{"compound": "TiMg₇H₁₆", "space_group": "Fm3̄m", "system": "v_Mg⁰ defect (site 2 of 2), 24-atom cell", "method": "r2SCAN", "mean outward shift of the defect site's first shell of neighbours [Å]": 0.217, "largest shift of a host atom [Å]": 0.249}
{"compound": "Ga₆Cu₆Y", "space_group": "C2/m", "system": "v_Cu⁰ defect (site 2 of 2), 26-atom cell, from the pure elements", "method": "r2SCAN", "formation energy [eV]": 0.9}
{"compound": "MnYbSb₂", "space_group": "P4/nmm", "method": "LDA", "largest spin moment on one atom [μB]": 2.854, "measured": "MnYbSb2 (orthorhombic Pnma): ordered moment = 3.17 μB (single crystal, for Mn, single-crystal neutron diffraction)"}
{"compound": "ordered ZnS₀.₅Se₀.₅", "space_group": "Cm", "system": "P_S defect (site 1 of 3), 1 in 9", "method": "r2SCAN", "substitution energy [eV]": 2.5}
{"compound": "Rb₃CsBr₄F₄", "space_group": "Amm2", "method": "HSE06", "elastic Debye temperature [K]": 145.0}
{"compound": "Ag₂AuSiSe₄", "space_group": "I4̄2m", "system": "(100) slab, 11.5 Å film", "method": "PET-MAD-S 1.6 (machine-learned potential)", "surface energy [J/m2]": 0.3}
{"compound": "L12 Pd₃Ti", "system": "(311) slab, 5.8 Å film", "method": "r2SCAN", "density of states within about 0.2 eV of the Fermi level [states/eV per atom]": 0.553}
{"compound": "Ni₃Ta₂", "space_group": "P4/nmm", "system": "(110) slab, 4.4 Å film", "method": "r2SCAN+rVV10", "density of states within about 0.2 eV of the Fermi level [states/eV per atom]": 0.658}
{"compound": "ZrCrMo5P4", "space_group": "Amm2", "method": "SevenNet-l3i5 (machine-learned potential)", "shear modulus (Hill average) [GPa]": 65.54, "Young's modulus (Hill average) [GPa]": 178.4, "highest zone-centre vibration of the computed cell [cm⁻¹]": 382.2, "energy of mixing from ZrCr6P4 and ZrMo6P4 in the P-6m2 structure [meV/atom]": 6.782, "Poisson's ratio (Hill average)": 0.361, "longitudinal speed of sound in a polycrystal [km/s]": 6.288}
{"compound": "GaRhV₆", "space_group": "Pm3̄", "system": "Au_Rh defect, 1 in 4", "method": "WC", "remark": "doubtful: it includes the strain energy of another functional's geometry", "substitution energy [eV]": 1.1}
{"compound": "InScTe₃", "space_group": "Cmc2₁", "system": "2D form, 1 layer", "method": "r2SCAN", "remark": "doubtful: it includes the strain energy of another functional's geometry", "formation energy [eV/atom]": -0.9}
{"compound": "HgYb", "space_group": "Pm3̄m", "system": "Yb_Hg⁰ defect, 32-atom cell, Yb-rich", "method": "r2SCAN+D4", "remark": "doubtful: it includes the strain energy of another functional's geometry", "formation energy [eV]": 0.2}